Computed values

According to SevenNet-l3i5 (machine-learned potential), orthorhombic Ti2TaN3 (space group Immm, no. 71) has a bulk modulus of 297 GPa.
At the PET-MAD-S 1.6 (machine-learned potential) level, trigonal TiTaNb2N4 (space group P3m1, no. 156) shows a bulk modulus of 256 GPa.
At the MACE-MPA-0 (machine-learned potential) level, monoclinic PdRhCo4Pt2 (space group P2/m, no. 10) shows a bulk modulus of 214 GPa.
At the PET-OMAD-S (machine-learned potential) level, orthorhombic SrCu2TiSe4 (space group Ama2, no. 40) shows a bulk modulus of 42 GPa.
At the MACE-MPA-0 (machine-learned potential) level, rhombohedral SrCaRh3O8 (space group R3m, no. 160) shows a bulk modulus of 107 GPa.
At the DFT (LDA) level, rock-salt lead(II) selenide (space group Fm-3m, no. 225) shows a bulk modulus of 59 GPa. Experimentally, PbSe (Fm-3m) has a bulk modulus of 50 GPa.
At the DFT (LDA) level, argutite (germanium oxide) shows a bulk modulus of 252 GPa. In experiments on it, the bulk modulus is 257.6 GPa (rutile structure, 298 K, adiabatic).
At the r²SCAN+D3(BJ) level, hexagonal NaSnP (space group P6_3mc, no. 186) shows a bulk modulus of 37 GPa.
At the DFT (LDA) level, trigonal SnSi5 (space group P3m1, no. 156) (fixed GeSi5 cell) shows a bulk modulus of 114 GPa.
According to DFT (LDA), tetragonal KCdBi (space group P4/nmm, no. 129) has a bulk modulus of 28 GPa.
At the PET-MAD-S 1.6 (machine-learned potential) level, hexagonal close-packed zirconium shows a bulk modulus of 83 GPa. Measurements on it find a bulk modulus of 93.1 GPa (298 K, ultrasonic sound velocities).
According to SevenNet-0 (machine-learned potential), LiGa2 (space group P6/mmm) has a bulk modulus of 41 GPa.
According to DFT-PBE, tetragonal Na6BiAs (space group P4/mmm, no. 123) has a bulk modulus of 21 GPa.
At the rVV10 level, trigonal Bi5SbSe2Te7 (space group P3m1, no. 156) shows a bulk modulus of 35 GPa.
At the SevenNet-0 (machine-learned potential) level, rhombohedral Hf5AlSiC3 (space group R3m, no. 160) shows a bulk modulus of 160 GPa.
According to SevenNet-0 (machine-learned potential), orthorhombic La2Pt2GaAs (space group Imm2, no. 44) has a bulk modulus of 94 GPa.
According to MACE-MPA-0+D3(BJ) (machine-learned potential), trigonal InGa3Se2S2 (space group P3m1, no. 156) has a bulk modulus of 36 GPa.
According to DFT-PBEsol, monoclinic LuInSi2O7 (space group C2, no. 5) has a bulk modulus of 154 GPa.
According to PET-OMat-S (machine-learned potential), MgPb2SSe2 (space group P-3m1) has a bulk modulus of 51 GPa.
At the PET-OMat-S (machine-learned potential) level, rhombohedral ZrSn3Se8 (space group R-3m, no. 166) shows a bulk modulus of 32 GPa.
At the MACE-MPA-0 (machine-learned potential) level, fluorite-type nickel disilicide shows a bulk modulus of 164 GPa.
At the PET-OMat-S (machine-learned potential) level, GaAl2P3 (space group Imm2) (on the lattice of GaAl2As3) shows a bulk modulus of 44 GPa.
At the GFN1-xTB (tight binding) level, Mo3NbSe8 (space group Pmm2) shows a bulk modulus of 47 GPa.
At the PET-OMat-S (machine-learned potential) level, rhombohedral Ga6InAs3Sb4 (space group R3m, no. 160) shows a bulk modulus of 46 GPa.
According to MACE-MPA-0 (machine-learned potential), tetragonal NiRu2Zn (space group P4/mmm, no. 123) has a bulk modulus of 185 GPa.
According to DFT-PBEsol, tetragonal BaSrH4 (space group P4/mmm, no. 123) has a bulk modulus of 34 GPa.
At the optB88-vdW level, body-centered cubic niobium metal shows a bulk modulus of 177 GPa. In experiments on it, the bulk modulus is 170 GPa.
At the DFT-PBE level, wurtzite SiGe (space group P63mc) (started as wurtzite) shows a bulk modulus of 75 GPa.
At the DFT-PBE level, AlB2-type tantalum diboride shows a bulk modulus of 305 GPa. Experiment gives TaB2 (P6/mmm) a bulk modulus of 336.3 GPa (AlB2-type hexagonal, powder, equation of state from high-pressure X-ray diffraction).
At the DFT-PBEsol level, rhombohedral Al3AsS3 (space group R3m, no. 160) shows a bulk modulus of 44 GPa.
At the MACE-MPA-0 (machine-learned potential) level, tiemannite (mercuric selenide) (fixed CdSe cell) shows a bulk modulus of 44 GPa. In the lab, unstrained HgSe (zincblende, F-43m) shows a bulk modulus of 50 GPa.
At the MACE-MPA-0 (machine-learned potential) level, monoclinic ScCu2InO4 (space group P2/m, no. 10) shows a bulk modulus of 120 GPa.